First-principles data

When BaLa2Cu2O6 [I4/mmm] is calculated with SevenNet-0 (machine-learned potential), the volume per atom is 14.4 Å³ per atom.
When ordered GeS0.25Se0.5Te0.25 [Pm] is calculated with rev-vdW-DF2 (remark: doubtful), the CBM effective mass is 0.24 m₀.
When tetragonal palladium(II) oxide is calculated with SevenNet-0 (machine-learned potential), the volume per atom is 13.1 Å³ per atom. When PdO (P42/mmc) is measured, the volume is 12.23 Å³/atom (diffraction).
When InS (indium monosulfide) [P63/mmc] (at the lattice parameters of InSe) is calculated with PET-OMAD-S+D3(BJ) (machine-learned potential), the bulk elastic modulus is 14 GPa.
We ran GGA-PBE on CdGaInO4 [Imma] (ε_biax = -2.25% in the (100) plane, all other strains zero) (remark: doubtful) and found that its elastic strain energy is 15.34 meV atom⁻¹.
We ran GGA-PBEsol on MgTe3Zn2 [Imm2] and found that its volume per atom is 29.7 Å³ per atom.
When ordered Sr0.5Ba0.5HfO3 [P4/mmm] (-0.8% (110) biaxial strain) is calculated with CHGNet 0.3.0 (machine-learned potential), the volume per atom is 14.4 Å³ per atom.
We ran GGA-PBEsol on Ga3Al3As2N4 [Cm] and found that its ΔEf is -0.67 eV/atom.
When ordered Hf0.5Ti0.5O2 [P4/nbm] is calculated with GW (G0W0@PBE), the calculated E_gap is 4.75 eV. In experiments on Hf0.5Ti0.5O2 (orthorhombic, Pbcn), the optical gap is 3.42 eV (nanostructure, nanocrystalline sputtered film, allowed indirect transition, optical transmission).
We ran GGA-PBEsol on LuP2Pt4 [P42/mnm] and found that its frequency of the lowest Γ-point optical mode (negative values denote imaginary frequencies) is 25.29 cm^-1.
When Al5Co2 [P63/mmc] is calculated with PET-OMAD-S (machine-learned potential), the volume per atom is 13.5 Å³ per atom. In experiments on Al5Co2 (P63/mmc), the volume is 13.67 Å³/atom (diffraction).
When ordered Rb3Ga0.5Al0.5O3 [Cm] (-2.4% (001) biaxial strain) is calculated with HSE06@PBE, the calculated E_gap is 4.09 eV.